{"compound": "SrMn2NAs", "space_group": "Cmcm", "method": "r²SCAN50", "calculated Eg (direct) [eV]": 4.239, "largest atomic spin magnetic moment [Bohr magnetons]": 4.229}
{"compound": "cubic ZnS", "system": "+1.6% biaxial strain in (110), no Poisson relaxation", "method": "QSGW", "calculated Eg (direct) [eV]": 3.957, "measured": "unstrained ZnS (sphalerite, F-43m): band gap = 3.6 eV"}
{"compound": "ordered TaGe0.75Sn0.25", "space_group": "R3m", "method": "HSE12", "V/N [Å³/atom]": 19.3}
{"compound": "SrO2", "space_group": "C2/c", "method": "r2SCAN", "minimum distance from O to its nearest neighbors [Å]": 1.504, "maximum distance from O to its first-shell neighbors [Å]": 1.504}
{"compound": "KBC", "space_group": "P-6m2", "method": "PBEsol", "remark": "doubtful: the smearing may have much effect on the result; without LO-TO splitting", "ω_max(Γ) [cm⁻¹]": 921}
{"compound": "BiAlSb2S6", "space_group": "R3m", "method": "rVV10", "remark": "without LO-TO splitting", "ω_max(Γ) [cm⁻¹]": 336}
{"compound": "Mg3Ga2O6", "space_group": "R3m", "system": "-2.4% biaxial strain in (0001), no Poisson relaxation", "method": "r²SCANh", "calculated bandgap [eV]": 4.54}
{"compound": "HfTaNbMo3", "space_group": "Cmm2", "method": "PBEsol+DMFT", "calculated bandgap [eV]": 0.00}
{"compound": "LaScInN3", "space_group": "P2/m", "method": "AM05", "remark": "doubtful: it includes the strain energy of another functional's geometry", "enthalpy of formation [eV atom⁻¹]": -1.04}
{"compound": "Cr2GaC", "space_group": "C2/m", "method": "LDA", "remark": "doubtful: it includes the strain energy of another functional's geometry", "enthalpy of formation [eV atom⁻¹]": -0.05}
{"compound": "ZrGeO4", "space_group": "Cmmm", "system": "-1.5% (010) biaxial strain", "method": "PBEsol", "V/N [Å³/atom]": 10.8, "measured": "unstrained ZrGeO4 (I41/a): volume = 10.41 Å³/atom (diffraction)"}
{"compound": "MgY2Rh", "space_group": "P4/mmm", "method": "PBEsol", "remark": "without LO-TO splitting", "ω_max(Γ) [cm⁻¹]": 212}
{"compound": "HSbS2", "space_group": "C2/m", "system": "+2.4% biaxial strain in the (010) plane, other dimensions held", "method": "rVV10", "strain energy Es [meV atom⁻¹]": 3.213, "average in-plane stress (σxx + σyy)/2 (tensile > 0) [GPa]": 0.897}
{"compound": "TiVTaC3", "space_group": "Imm2", "method": "PBEsol", "calculated bandgap [eV]": 0.00}
{"compound": "Sr3Zn3Bi2AsH3", "space_group": "R3", "method": "PET-OMAD-S (machine-learned potential)", "Hill shear modulus [GPa]": 25.83, "isotropic Young's modulus in the Voigt–Reuss–Hill (VRH) scheme [GPa]": 64.82, "Γ-point frequency of the computational cell's topmost phonon branch [cm⁻¹]": 1240, "energy of mixing ΔE_mix (reference states: SrZnBiH and SrZnAsH, both in space group P3m1) [meV atom⁻¹]": 7.437, "ν_VRH": 0.255, "aggregate compressional wave velocity VP [km s⁻¹]": 3.493}
{"compound": "ordered PbSe0.5Te0.5", "space_group": "P4/nmm", "system": "+2.4% (001) biaxial strain", "method": "GFN1-xTB (tight binding)", "remark": "without LO-TO splitting", "ω_max(Γ) [cm⁻¹]": 171}